First-principles data

Crystal  Space group  Case  experimental value  Functional  Average volume per atom [Å3/atom]
scandium sodium fluoride (ScNaF4)  R-3m  +1.6% uniaxial deformation along [0001]  unstrained ScNaF4 (P31): volume = 12.50 Å³/atom (293 K, diffraction)  PET-MAD-S 1.6 (machine-learned potential)  12.2
In2AlPAs2  Imm2  -  -  rev-vdW-DF2  26.2